Calculated properties

| Formula | Space group | experimental value | Functional | Remark | Result |
|---|---|---|---|---|---|
| U4FeSi3 | I4/mcm, #140 | - | r²SCAN | - | formation energy -0.15 eV/atom |
| CuMnO4 | C2/c, #15 | - | r²SCAN | - | largest atomic moment 0.66 μB; magnetisation 0.00 T; size of the spin polarisation at Fermi level 11 % |
| barium aluminate (BaAl2O4) | Imm2, #44 | - | r²SCAN | - | electronic permittivity by r2SCAN 2.90 |
| Na2Li2BaTe3 | P4mm, #99 | - | HSEsol | - | volume 28.7 Å³/atom |
| magnesium sulfate (MgSO4) | F-43m, #216 | MgSO4 (Pnma): volume = 11.35 Å³/atom (diffraction) | PBE | - | volume 20.4 Å³/atom |
| wurtzite indium antimonide | - | - | r²SCAN | - | magnetic moment 0.00 μB/atom |
| Ce3Ga2B12 | I4_1/amd, #141 | - | r²SCAN | the magnetic order is undecided | magnetic moment 0.12 μB/atom |
| magnesium pyrosulfate (MgS2O7) | P2_1, #4 | - | r²SCAN | - | density 2.48 g/cm³; energy above competing phases -68 meV/atom; cohesive energy 4.54 eV/atom |
| MnV4N5 | C2, #5 | - | r²SCAN | - | formation energy -1.13 eV/atom |
| GeH2F2 | Fmm2 | - | rev-vdW-DF2 | - | density 2.82 g/cm³; energy above competing phases 93 meV/atom |
| MgFeF6 | C2 | - | r2SCAN+U | - | volume 13.2 Å³/atom |
| NdPtSb | P6_3mc, #186 | - | r²SCAN | 4f moments left out | magnetic moment 0.00 μB/atom |